{"compound": "Zr2MoWO10", "space_group": "No. 8", "system": "N replacing O (site 7 of 8), doped with 5% nitrogen", "method": "DFT (PBEsol)", "net spin moment of the cell [μB]": 1, "largest spin moment on one atom [μB]": 0.413}
{"compound": "wurtzite ZnS", "system": "(10-10) facet, thickness t = 6.6 Å", "method": "PET-MAD-S 1.6 (machine-learned potential)", "surface energy [J/m²]": 0.5}
{"compound": "Nb2Sn2S5Se3", "space_group": "No. 8", "method": "DFT-LDA", "theoretical band gap [eV]": 0.0}
{"compound": "CdZnS2", "space_group": "No. 160", "system": "(11-20) facet, thickness t = 11.8 Å", "method": "Stillinger-Weber (force field)", "surface energy [J/m²]": 1.0}
{"compound": "Hf2TiS6", "space_group": "C2/m", "method": "PBE+D3(BJ)", "volume [Å³ per atom]": 20}
{"compound": "Cu2Al5", "space_group": "No. 2", "system": "(010) facet, thickness t = 11.3 Å", "method": "MACE-MPA-0 (machine-learned potential)", "remark": "doubtful", "surface energy [J/m²]": 0.8}
{"compound": "hcp Tc", "system": "(10-10) facet, thickness t = 7.1 Å", "method": "DFT (PBEsol)", "mean distance to the nearest neighbour [Å]": 2.638, "distance between the film's outermost nuclei [Å]": 5.305, "shortest distance between two atoms [Å]": 2.626}
{"compound": "GaAlSbBi", "system": "(11-20) film, approximately 9 Å thick, indexed in the unit cell of the ordered structure", "method": "PBE+D3(BJ)", "electron affinity [eV]": 3.8}
{"compound": "Pd2Si", "space_group": "No. 157", "method": "r2SCAN+rVV10", "density of states within about 0.4 eV of the Fermi level [states/eV per atom]": 0.193}
{"compound": "ZrSnTe", "space_group": "P4/nmm", "method": "DFT (PBE)", "lattice constant a [Å]": 4.106, "lattice constant c [Å]": 8.797, "measured": "a = 4.061, c = 8.705 Å (single crystal, 300 K, single-crystal X-ray diffraction)"}
{"compound": "rock-salt PbTe", "system": "As replacing Te, 1 out of 16", "method": "HSEsol", "theoretical widest gap near the Fermi level [eV]": 0.972, "theoretical gap between filled and empty levels [eV]": 0.000, "measured": "undoped PbTe (Fm-3m): band gap 0.32 eV (298 K)"}
{"compound": "Zn5S4Se", "space_group": "No. 44", "method": "DFT (PBEsol)", "volume [Å³ per atom]": 20}